Calculated properties

According to BEEF-vdW, CrIn2S4 (Imma, No. 74) has a calculated E_gap of 0.0 eV.
According to r2SCAN+SOC, substitutional Ga on the Pb site (next to 3 S and 3 Se) in Pb4S2SeTe (R-3m, No. 166) (1 in 16) (remark: doubtful: this method may have relaxed the cell to another structure than the given one) has an energy of substitution of 0.7 eV.
At the WC level, a Sc3Cu4Si2(10-10) slab (P-62m, No. 189) (5.5 Å film) shows an E_vac − EF of 3.1 eV.
According to DFT-HSE06, InAl4P3Sb2 (R3m) has a calculated E_gap of 1.2 eV.
At the DFT-PBEsol level, a neutral Pt-on-Se antisite (site 1 of 2) in a sheet of ordered PtS0.5Se1.5 (24-atom cell) shows an ionization potential (IP) of 5.8 eV.
At the r2SCAN+SOC level, the (001) surface of Hf2Zr3N5 (I4/mmm) (11.3 Å film) shows an electronic density of states near the Fermi level (within about 0.2 eV) of 0.325 states/eV per atom.
At the DFT-PBEsol level, substitutional Cu on the Zn site in SrMgZn (P-6m2, No. 187) (1 in 12) (remark: doubtful) shows an energy of substitution of 0.3 eV.
According to DFT-HSE06, a Ta3MoGa2C2(11-20) slab (P3m1, No. 156) (7.7 Å film) has an E_vac − EF of 3.9 eV.
According to DFT-PBEsol, an ordered MgS0.2Se0.8(010) slab (Immm, No. 71) (10.8 Å film) has a surface energy σ of 0.4 J m-2.
According to DFT-HSE06, substitutional Cr on the Mn site in LaMnF5 (C2/c, No. 15) (1 in 4) (remark: not the ground state) has a lattice constant a of 9.445 angstrom, a unit-cell parameter b of 7.085 angstrom, a c-axis length of 7.971 angstrom, a ⟨d⟩ from the doped site to its 6 NNs of 2.113 angstrom and an atomic volume change ΔΩ/Ω0 of -0.251 %.
At the HISS level, a BaGeP2(110) slab (I-42d, No. 122) (15.2 Å film) (remark: doubtful: it includes the strain energy of another functional's geometry) shows a surface energy σ of 0.5 J m-2.
According to DFT-r2SCAN, an AgCu6(100) slab (Immm, No. 71) (5.3 Å film) has an E_vac − EF of 4.4 eV.
At the DFT-PBEsol level, substitutional Te on the Se site (site 5 of 5) in SnGe5SSe5 (Pm, No. 6) (1 in 10) (remark: doubtful: it relaxed to a cell whose proportions differ from the given one's by over 8%) shows an energy of substitution of 0.4 eV.
At the HSEsol level, RuIr3 (P4/mmm, No. 123) shows an electronic density of states near the Fermi level (within about 0.4 eV) of 0.719 states/eV per atom.
According to DFT-r2SCAN, substitutional Cd on the Pd site (site 2 of 5) in ScNbPd14 (P4/mmm, No. 123) (1 in 28) has an electronic density of states near the Fermi level (within about 0.4 eV) of 0.861 states/eV per atom.
According to r2SCAN+rVV10, substitutional In on the W site in a sheet of WMoSSe3 (1 in 6) (remark: doubtful) has a CBM depth below vacuum of 5.2 eV.
Experiment gives NaLa2RuO6 (P21/c) an ordered moment of 1.87 μB (monoclinic double perovskite, for Ru, 4 K, neutron powder diffraction). At the MS0 level, NaLa2RuO6 (P21/c) (remark: not the ground state) shows a maximum spin magnetic moment on a single atom of 2.038 Bohr magnetons.
At the HSEsol level, ordered K0.8Na0.2At (R-3m, No. 166) shows a calculated E_gap of 3.6 eV.
At the DFT-PBEsol level, substitutional Ga on the Zn site (site 4 of 4) in Cd3Zn4Te7 (R3m, No. 160) (8.33% Ga) shows a calculated E_LUMO − E_HOMO of 0.000 eV.
At the Stillinger-Weber (force field) level, Hg2ZnSeTe2 (Cm, No. 8) shows an atomic volume of 30 Å³/atom.
At the DFT (LDA) level, a neutral Ge monovacancy (site 1 of 2) in ordered Ge0.25Si0.75 (P-4m2, No. 115) (48-atom cell, Si-rich) (remark: doubtful: it includes the strain energy of another functional's geometry) shows a defect formation energy of 3.0 eV.
At the DFT-r2SCAN level, a neutral Si monovacancy (next to 4 Si, 2 Ta, 1 Ti and 1 V) in TiTa2VSi8 (C2, No. 5) (36-atom cell) shows an electronic density of states near the Fermi level (within about 0.4 eV) of 0.402 states/eV per atom.
According to HSEsol, a freestanding sheet of PtTeSe4 (P-1, No. 2) (3 layers) has a calculated E_gap of 0.7 eV.
At the DFT-r2SCAN level, the neutral H interstitial in CsCuF3 (I4/mcm, No. 140) (30-atom cell, from the pure elements) shows a defect formation energy of 0.0 eV.
According to MS1, a Hf2TaRu(110) slab (P4/mmm, No. 123) (6.8 Å film) has an E_vac − EF of 4.2 eV.
At the DFT-PBEsol level, substitutional Li on the Au site in CuAuSn (I4/mmm, No. 139) (1 in 10) shows an electronic density of states near the Fermi level (within about 0.4 eV) of 0.306 states/eV per atom.
At the DFT-HSE06 level, a TaIrO4(001) slab (C2/m, No. 12) (12.7 Å film) shows an ionization potential (IP) of 5.0 eV.
At the DFT-HSE06 level, Na2ScSbS4 (P2/m) shows an atomic volume of 21 Å³/atom.
At the r2SCAN+SOC level, an ordered PbS0.5Se0.5(001) slab (P4/nmm, No. 129) (12.3 Å film) shows a surface energy σ of 0.2 J m-2.
At the r2SCAN+D3(BJ) level, a neutral Ba monovacancy in BaAgGa6 (P4/mmm, No. 123) (32-atom cell) (remark: doubtful: the average over energy may be far from the value at the Fermi level itself, and can even change the other way) shows an electronic density of states near the Fermi level (within about 0.4 eV) of 0.287 states/eV per atom.
At the DFT-r2SCAN level, the (100) surface of Pt5Cu2Ga (Pbam) (10.7 Å film) shows an electronic density of states near the Fermi level (within about 0.2 eV) of 0.683 states/eV per atom.
According to HSE06+D3(BJ), Ga3Se2S (P3m1) has a calculated maximum gap around the Fermi energy of 1.938 eV and a calculated E_LUMO − E_HOMO of 1.938 eV.